hybrid DFT (HSE06) gives InN4SbZn2 (Pmn2_1) a computed least direct gap of 1.43 eV, a density of 6.52 g/cm³ and an energy above competing phases of 147 meV/atom.

DFT (r2SCAN) gives the (1 0 0) facet of Co3Ni2Y (Cmmm) a work function of 4.1 eV.

r2SCAN+U predicts that Rh2O3(II)-type Fe2O3 has a largest atomic moment of 3.90 μB, a magnetisation of 0.00 T and a lead of parallel spins over the best other order of -215 meV per magnetic atom. Experiment gives Fe2O3 (hematite, R-3c) an ordered moment of 4.9 μB (for Fe, bulk). Experiment gives Fe2O3 (maghemite) a saturation magnetisation of 0.478 T (300 K).

r2SCAN+rVV10 gives Ca3SnSe4 (R-3m) a magnetic moment of 0.0 μB/atom.

r2SCAN+rVV10 gives KPr3Te4 (P6_3/mmc) a density of 5.77 g/cm³, an energy above competing phases of 5 meV/atom and a states at Fermi level of 0.42 per eV per atom.

TASK predicts that Cd3MgSe4 (P-43m) has a computed excess of the least direct gap over the band gap in TASK of 0.00 eV.

DFT (r2SCAN) gives GaO3Y (R-3) a volume of 12 Å³/atom.

DFT (r2SCAN) predicts that CuO4Se (Pnma) has a computed band gap of 1.2 eV.

TASK gives dolomite-type B2MgO6Sn a computed excess of the least direct gap over the band gap in TASK of 0.13 eV.

DFT (r2SCAN) gives Sc2Si (Pnma) a volume of 20 Å³/atom.

DFT (r2SCAN) predicts that the (0 1 0) facet of Hg3S2Se (Cc) has a surface energy of 0.2 J/m2.

DFT (r2SCAN) gives MnPdAs (P-62m) a formation energy of -0.4 eV/atom.

DFT (r2SCAN) gives calcite-type InBO3 (R-3c) an electronic permittivity by r2SCAN of 3.42.

r2SCAN+rVV10 predicts that the (10-14) facet of BiGaSn2 (R3m) has a surface energy of 0.7 J/m2.

DFT (r2SCAN) predicts that the (100) surface of MoNi8 (I4/mmm) has a work function of 4.7 eV.

hybrid DFT (HSE06) gives tetragonal TlSe (I4/mcm) a computed band gap of 0.5 eV. When TlSe (I4/mcm) is measured, the band gap is 0.74 eV (298 K).

r2SCAN+rVV10 predicts that Bi3Mg4Rb (P4/mmm) has a bulk modulus of 24 GPa.

r2SCAN+U predicts that BaFeO8P2 (C2/m) has a formation energy of -2.5 eV/atom.

r2SCAN+D4 gives Ge5Te6 (R-3m) (remark: without scattering by electrons; metallic, and in good metals electrons carry most of the heat; the lattice part leaves out scattering by electrons, so may be too high) an electronic thermal conductivity by Wiedemann Franz at 300 K (r2SCAN) of 6.90 W/(m K), a mean lattice thermal conductivity with one isotope of each element at 300 K by the Boltzmann equation in r2SCAN of 1.68 W/(m K) and a lattice thermal conductivity in r2SCAN with dispersion forces at 300 K in the best direction of 2.2 W/(m K).

DFT (r2SCAN) predicts that chalcopyrite BCuS2 has a computed least direct gap of 1.95 eV. When it is measured, the band gap is 3.61 eV (powder, UV-Vis diffuse reflectance).

DFT (r2SCAN) predicts that AsSc3Te2 (C2/m) has a density of 5.40 g/cm³, an energy above competing phases of 41 meV/atom, a cohesive energy of 4.69 eV/atom and a states at Fermi level of 0.58 per eV per atom.

DFT (r2SCAN) predicts that the (0 1 0) facet of monoclinic ErNbO4 has a surface energy of 0.8 J/m2.

r2SCAN+U gives F8Fe3Li2 (P4_332) a largest atomic moment of 3.47 μB, a magnetisation of 0.90 T and a lead of parallel spins over the best other order of 1 meV per magnetic atom.

r2SCAN+rVV10 predicts that GaLiO6Si2 clinopyroxene (C2/c) has a density of 3.78 g/cm³, an energy above competing phases of -3 meV/atom and a cohesive energy of 5.90 eV/atom.